Computed values

| formula | symmetry | case | functional | volume [Å³/atom] | experimental value |
|---|---|---|---|---|---|
| AlAuTe2 | No. 156 | -3.6% biaxial strain in the (0001) plane | PBEsol | 29 | - |
| ordered Si0.5Ge0.5 | No. 187 | -1.5% biaxial strain in the (10-10) plane | r2SCAN | 21 | - |
| SrZrO3 | Cm | - | PBE | 15 | SrZrO3 (Pnma): volume = 13.79 Å³/atom (diffraction) |
| Ba2O6PbSn | No. 123 | +1.5% biaxial strain in the (001) plane | PET-OMAD-S (machine-learned potential) | 15 | - |
| fluorite-type magnesium fluoride | - | at 8 GPa | r2SCAN | 9 | MgF2 (P42/mnm) at ambient pressure: volume = 10.87 Å³/atom (diffraction) |
| NaCl-type zirconium monoarsenide | - | +1% biaxial strain in the (001) plane | PBE | 21 | unstrained ZrAs (P63/mmc): volume = 20.16 Å³/atom (diffraction) |
| Cd4MgS6Zn | No. 156 | +1.2% biaxial strain in the (10-10) plane | r2SCAN | 24 | - |
| Hf2NbO6 | No. 164 | - | MACE-MPA-0 (machine-learned potential) | 11 | - |
| Ga2AlAs3 | P3m1 | - | PET-OMAD-S+D3(BJ) (machine-learned potential) | 22 | - |
| Co4Mn3 | No. 166 | -2% biaxial strain in the (0001) plane | LDA | 9 | - |
| gallium phosphide | No. 166 | +0.75% biaxial strain in the (0001) plane | r2SCAN | 21 | unstrained GaP (F-43m): volume = 20.24 Å³/atom (diffraction) |
| ordered GaTe0.5Se0.5 | No. 164 | - | PBE+D3(BJ) | 27 | - |
| ordered Hf0.5Zr0.5SeTe | No. 164 | +3% biaxial strain in the (0001) plane | r2SCAN+D3(BJ) | 29 | - |
| Er2EuS4 | No. 62 | - | PBE+U | 24 | - |
| La2LuAlO6 | C2/m | -2.4% uniaxial strain along [010] | PBEsol | 12 | - |
| CeAu4Si2 | Cmmm | - | SevenNet-l3i5 (machine-learned potential) | 19 | - |
| GaHgSb2Zn | No. 10 | at 8 GPa | PBE | 23 | - |
| GaIn2N4Y | No. 25 | - | PET-OMat-S (machine-learned potential) | 13 | - |
| α-Ga4GeO8 | C2/m | -2% biaxial strain in the (010) plane | GFN1-xTB (tight binding) | 11 | unstrained Ga4GeO8 (C2/m): volume = 10.84 Å³/atom (diffraction) |
| ordered MoS0.5SeTe0.5 | No. 156 | +0.8% biaxial strain in the (0001) plane | PBE+D3(BJ) | 20 | - |
| Ga3AlAs4 | Cm | -3% biaxial strain in the (010) plane | LDA | 21 | - |
| MoNW | No. 109 | - | PBEsol | 12 | - |
| InBP2 | P3m1 | +1% uniaxial strain along [0001] | r2SCAN | 18 | - |
| La2MnSnO6 | Fm-3m | at 10 GPa | PET-OMat-S (machine-learned potential) | 13 | - |